Computed values

When BaGaGeBi in I4/mmm is calculated with DFT-PBE, the ΔH_f is -0.5 eV atom⁻¹.
Experiment gives As2S3 (P21/c) a formation enthalpy of -92 kJ/mol (with the value derived for the crystal, at 298 K, by fluorine combustion calorimetry). We ran r2SCAN+rVV10 on As2S3 in #5 and found that its ΔH_f is -0.2 eV atom⁻¹.
When TlTaBr6 in #216 is calculated with rev-vdW-DF2, the ΔH_f is -0.9 eV atom⁻¹.
We ran DFT-r2SCAN on Na4Cu2S3 in #12 (spin-paired calculation) and found that its ΔH_f is -0.9 eV atom⁻¹.
When K2PdAs2 in Cmcm is calculated with DFT-r2SCAN, the ΔH_f is -0.4 eV atom⁻¹.
When NiMnOF2 in P-1 is calculated with r2SCAN+U, the ΔH_f is -2.1 eV atom⁻¹.
When SrBeSi2N4 in P-62c is calculated with DFT-r2SCAN, the ΔH_f is -1.4 eV atom⁻¹.
We ran r2SCAN+rVV10 on Cs2NaBi3 in P63/mmc and found that its ΔH_f is -0.5 eV atom⁻¹.
In the lab, Na3Hg (phase not stated) shows a formation enthalpy of -11.1 kcal/mol. We ran DFT-PBE on Na3Hg in #225 and found that its ΔH_f is -0.2 eV atom⁻¹.
We ran r2SCAN+rVV10 on RbLiSe in P4/nmm and found that its ΔH_f is -1.4 eV atom⁻¹.
When RbCu2VS4 in #40 is calculated with r2SCAN+rVV10, the ΔH_f is -1.0 eV atom⁻¹.
When LiAuCl2 in #166 is calculated with HSE06+D3, the ΔH_f is -1.1 eV atom⁻¹.